{"compound": "RuCoPbO6", "space_group": "P312, no. 149", "system": "at 8 GPa", "method": "hybrid DFT (HSE06)", "average volume per atom [A^3/atom]": 10.5}
{"compound": "Na3LiSr2O4", "space_group": "Cm, no. 8", "method": "SevenNet-0 (machine-learned potential)", "bulk elastic modulus [GPa]": 56}
{"compound": "ordered Si0.5Ge0.5", "space_group": "Iba2, no. 45", "method": "DFT (PBEsol)", "average volume per atom [A^3/atom]": 19.3}
{"compound": "ZnCd2S2Se", "space_group": "P1", "method": "Stillinger-Weber (force field)", "remark": "without LO-TO splitting", "highest optical phonon frequency at Γ [1/cm]": 434}
{"compound": "epsilon-FeSi", "system": "+1% biaxial strain in the (001) plane", "observed": "unstrained FeSi (cubic B20, P213): highest zone-centre phonon = 454 cm⁻¹ (single crystal, 4 K, far-infrared reflectivity)", "method": "PET-MAD-S 1.6 (machine-learned potential)", "remark": "without LO-TO splitting", "highest optical phonon frequency at Γ [1/cm]": 461}
{"compound": "anti-CdI2-type Ti2O", "system": "-2% uniaxial strain along [1-100]", "method": "SevenNet-l3i5 (machine-learned potential)", "average volume per atom [A^3/atom]": 12.2}
{"compound": "Ti6GaO", "space_group": "R-3, no. 148", "method": "WC", "density of states within about 0.2 eV of the Fermi energy [states/eV per atom]": 0.928}
{"compound": "Sr3Ag2Zn2P4", "space_group": "P-3m1, no. 164", "method": "PET-OMat-S (machine-learned potential)", "remark": "without LO-TO splitting", "highest optical phonon frequency at Γ [1/cm]": 281}
{"compound": "SrAg2GaIn", "space_group": "Imm2, no. 44", "method": "PET-OMAD-S (machine-learned potential)", "remark": "doubtful: it relaxed to a cell whose proportions differ from the given one's by over 8%", "lowest q = 0 optical phonon frequency ν_opt (minus sign if imaginary) [1/cm]": 65.25}
{"compound": "LaCu2Al3", "space_group": "P6/mmm", "method": "AM05", "average volume per atom [A^3/atom]": 17.3}
{"compound": "BaZnO2", "space_group": "Cmcm, no. 63", "system": "at 10 GPa", "method": "hybrid DFT (HSE06)", "computed min. direct gap [eV]": 4.200}
{"compound": "Rb2AgInI4", "space_group": "P2/m", "method": "DFT (r2SCAN)", "remark": "doubtful", "directionally averaged hole effective mass (harmonic mean) [mₑ]": 1.063}
{"compound": "FrCsPb2F6", "space_group": "Fm-3m, no. 225", "system": "-1.6% biaxial strain in the (111) plane", "method": "PET-MAD-S 1.6 (machine-learned potential)", "average volume per atom [A^3/atom]": 22.4}
{"compound": "Pd2CuAl3", "space_group": "P-3m1, no. 164", "method": "hybrid DFT (HSE06)", "density of states within about 0.2 eV of the Fermi energy [states/eV per atom]": 0.170}
{"compound": "MgHfAg4", "space_group": "Cmmm, no. 65", "system": "at 1.5 GPa", "method": "DFT (PBEsol)", "remark": "without LO-TO splitting", "highest optical phonon frequency at Γ [1/cm]": 242}
{"compound": "LiKMoO4", "space_group": "I-4, no. 82", "system": "on the lattice of LiAgMoO4", "method": "hybrid DFT (HSE06)", "computed VBM–CBM gap [eV]": 6.05}
{"compound": "La2InGa", "space_group": "P4/mmm", "method": "DFT (PBEsol)", "remark": "without LO-TO splitting", "highest optical phonon frequency at Γ [1/cm]": 120}
{"compound": "InGa4N5", "space_group": "I-4", "method": "DFT (r2SCAN)", "E_f [eV atom⁻¹]": -0.51}
{"compound": "BaSrPb4Te6", "space_group": "C2/m, no. 12", "system": "-2.4% uniaxial strain along [010]", "method": "DFT (r2SCAN)", "average electronic part of the relative permittivity": 12.84, "mean long-wavelength refractive index": 3.583}
{"compound": "ordered CaS0.2Se0.8", "space_group": "Immm, no. 71", "method": "HISS", "computed min. direct gap [eV]": 3.749}
{"compound": "KLuO2", "space_group": "P6_3/mmc, no. 194", "method": "DFT (PBEsol)", "average volume per atom [A^3/atom]": 15.0}
{"compound": "TiNb3C2N2", "space_group": "P4/mmm, no. 123", "method": "DFT (PBEsol)", "average volume per atom [A^3/atom]": 10.5}
{"compound": "Cu2ZnZrSe4", "space_group": "I-42m", "system": "+1.5% shear strain between [001] and [100]", "method": "DFT (PBEsol)", "total energy per atom referenced to zero strain [meV/atom]": 0.160, "shear stress component [GPa]": 0.153}
{"compound": "MgZn5S6", "space_group": "Pmm2", "method": "DFT (PBEsol)", "E_f [eV atom⁻¹]": -0.92}
{"compound": "In2TaAlB8", "space_group": "P6/mmm, no. 191", "method": "AM05", "E_f [eV atom⁻¹]": 0.02}
{"compound": "Mg4Cd2TeSe5", "space_group": "P1", "method": "DFT (r2SCAN)", "remark": "without LO-TO splitting", "highest optical phonon frequency at Γ [1/cm]": 295}
{"compound": "InAl2Ga2PAs4", "space_group": "Cm, no. 8", "method": "DFT (PBEsol)", "average electron effective mass [mₑ]": 0.07}
{"compound": "ordered In0.2Al0.8Sb", "space_group": "I-4m2, no. 119", "method": "MACE-MPA-0 (machine-learned potential)", "lowest q = 0 optical phonon frequency ν_opt (minus sign if imaginary) [1/cm]": 43.00}
{"compound": "Ta10MoW", "space_group": "C2/m", "system": "-1.5% biaxial strain in the (001) plane", "method": "hybrid DFT (HSE06)", "computed VBM–CBM gap [eV]": 0.00}
{"compound": "HgZnO2", "space_group": "I-42d", "method": "DFT (r2SCAN)", "average volume per atom [A^3/atom]": 14.4}
{"compound": "LiScAlBiO6", "space_group": "R3", "system": "+3% uniaxial strain along [1-100], other dimensions held", "method": "r2SCAN+SOC", "computed VBM–CBM gap [eV]": 1.66}
{"compound": "GaBNP", "space_group": "P3m1", "system": "-3.6% biaxial strain in the (0001) plane, other dimensions held", "method": "optB88-vdW", "computed min. direct gap [eV]": 0.726}